Calculated properties

Formula, Symmetry, Case, Functional, Remark, Result, experiment
NbMn, R-3m, "(10-10) surface, 4.3 Å film", DFT (PBE), doubtful, work function φ 3.9 eV, -
titanium(IV) carbide (TiC), R-3m, "neutral titanium-site vacancy, under +3% of biaxial strain in the (111) plane, 32-atom cell", vdW-DF, -, density of electronic states g(E) within roughly 0.4 eV on either side of the Fermi level 0.240 states/eV per atom, -
germanium (Ge), -, "neutral germanium vacancy, 32-atom cell", DFT (PBEsol), "doubtful: the moment doesn't fit the electron count, so bands are partly filled on this k-mesh", total spin magnetic moment of the cell 0.618 μB; largest on-site spin moment 0.027 μB, -
CaNi2Si, P63/mmc, -, DFT-LDA, doubtful: it includes the strain energy of another functional's geometry, formation enthalpy -0.6 eV/atom, -
Mn2SSe, R-3m, "Sb substituting for Se, 1 in 7", r2SCAN meta-GGA, doubtful, total spin magnetic moment of the cell 0.172 μB; largest on-site spin moment 4.245 μB, -
ordered Cd0.2Zn0.8Te, R3m, "(11-20) surface, 4.3 Å film", PET-OMAD-S (machine-learned potential), -, surface energy per unit area 0.3 J/m^2, -
β-quartz germanium(IV) oxide, -, -, DFT (PBEsol), -, electron effective mass m* 0.38 m_e, -
CaPd2Ge2, I4/mmm, "(100) surface, 6.4 Å film", DFT-LDA, -, calculated band gap 0.0 eV, "bulk CaPd2Ge2 (I4/mmm): band gap = 0 eV (a metal, no gap)"
monoclinic zinc tungsten oxide, -, "chlorine replacing oxygen (2-fold site), 1 in 16", r2SCAN meta-GGA, -, substitution energy 3.4 eV, -
Cd3S2Se, I-4m2, -, B3LYP, -, calculated largest energy gap near the Fermi level 2.061 eV; calculated energy separation between the highest filled and lowest empty states 2.061 eV, -
AuCu3Sn4, C2, "neutral Sn-on-Au antisite, 32-atom cell, from the pure elements", PBE+D3(BJ), doubtful: it includes the strain energy of another functional's geometry, ΔE_f 1.7 eV, -
In2Ga3AlN6, P3m1, -, GFN1-xTB (tight binding), -, elastic modulus C44 32.78 GPa, -
VPtSe2Te2, Cm, -, vdW-DF-cx, -, magnetization M 0.2 Bohr magnetons per atom, -
YSc2In2N5, C2/m, "(100) surface, 14.0 Å film", DFT (PBEsol), -, surface energy per unit area 2.3 J/m^2, -
ordered Si0.75Ge0.25O2, Immm, -, DFT-LDA, -, theoretical density 4.878 g/cm3; average nearest-neighbor distance 1.773 Å; lattice parameter along the a axis 5.449 Å; cell length b 5.944 Å; length of lattice vector c 5.988 Å; mean nearest-neighbour (NN) distance of silicon for a coordination number of 6 1.783 Å, -
CuSnO2, P4mm, -, PBE+D3(BJ), -, volume 15 Å³ per atom, -
Sc2Ge2S5, P-3m1, "sheet, 2 layers", HSE06 hybrid DFT, -, VBM depth below vacuum 6.2 eV, -
CaMgO4, P21/c, "neutral calcium-site vacancy, 24-atom cell, from the pure elements", AM05, doubtful: it includes the strain energy of another functional's geometry, ΔE_f 8.0 eV, -
BGaAlP3, Imm2, "(010) surface, 7.2 Å film", revPBE+D3(BJ), -, VBM depth below vacuum 5.0 eV, -
AgIn2, -, "(101) film, about 9 Å thick, with Mg for the outermost In", PBE+D3(BJ), doubtful, density of electronic states g(E) within roughly 0.2 eV on either side of the Fermi level 0.346 states/eV per atom, -
ordered Zr0.25Ti0.75N, Pm-3m, "hafnium replacing zirconium, 1 in 4", PET-OMat-S (machine-learned potential), -, substitution energy -0.3 eV, -
marcasite-type iron diselenide, -, "(010) surface, 11.6 Å film", r2SCAN meta-GGA, doubtful, average nearest-neighbor distance 2.328 Å; height difference between the highest and lowest nuclei in the film 10.19 Å; shortest interatomic contact 2.252 Å, -
SbAs7, Pm, "neutral Sb-on-As antisite (site 5 of 7), 64-atom cell, Sb-rich", PBE+D3(BJ), -, ΔE_f 0.2 eV, -
B1 zirconium(III) nitride, -, "(001) surface, 4.6 Å film", DFT (PBE), -, surface energy per unit area 1.4 J/m^2, -
Al2NP, R3m, "neutral phosphorus-on-aluminum antisite (3-fold site), 28-atom cell", DFT (PBE), doubtful, total spin magnetic moment of the cell 0.296 μB; largest on-site spin moment 0.104 μB, -
TiMoC, P3m1, "(11-20) surface, 6.0 Å film", DFT (PBE), -, surface energy per unit area 3.0 J/m^2, -
KFe2S3, Cmcm, "neutral S vacancy (4-fold site), 24-atom cell, from the pure elements", DFT (PBEsol), doubtful, ΔE_f 3.4 eV, -
orthorhombic lithium gallium disulfide, -, -, DFT (PBEsol), -, formation enthalpy -1.0 eV/atom, -
Sc2InGaO6, R3, -, r2SCAN meta-GGA, -, highest phonon frequency at q = 0 for the cell used in the calculation 649.7 cm⁻¹; mixing energy relative to ScInO3 and ScGaO3 in the R3c structure 12.29 meV atom⁻¹, -
Ge3C, P63mc, "neutral Ge vacancy (next to 1 C), 32-atom cell, C-rich", DFT (PBE), doubtful: it includes the strain energy of another functional's geometry, ΔE_f 0.4 eV, -
Ru2NiAl3, Cmmm, "(100) surface, 8.2 Å film", DFT (PBE), doubtful: it includes the strain energy of another functional's geometry, surface energy per unit area 2.3 J/m^2, -
Ba2Li2CS, P-6m2, -, PET-MAD-S 1.6 (machine-learned potential), -, volume 22 Å³ per atom, -